Simulation summary

* CuRbTe in Cmcm: DFT-r2SCAN mean atomic volume 37 Å³ per atom
* Sc11Mg4Hf5As20 in I4/m: DFT-r2SCAN mean atomic volume 20 Å³ per atom
* Cu₆CsO₈ in C2/m: DFT-r2SCAN mean atomic volume 19 Å³ per atom
* germanium(II) selenide in R3̄m: r2SCAN+D4 mean atomic volume 28 Å³ per atom [measured: GeSe (Pnma): volume 22.57 Å³/atom (diffraction)]
* Ga₃Co in P4₂/mnm: DFT-r2SCAN mean atomic volume 15 Å³ per atom [measured: volume 15.33 Å³/atom (diffraction)]
* CuAu2NbSe4 in P-42m: r2SCAN+rVV10 mean atomic volume 25 Å³ per atom
* Mg3BeGa8Te16 in P-4: DFT-r2SCAN mean atomic volume 32 Å³ per atom
* strontium zinc oxysulfide in P6₃mc: r2SCAN+rVV10 mean atomic volume 19 Å³ per atom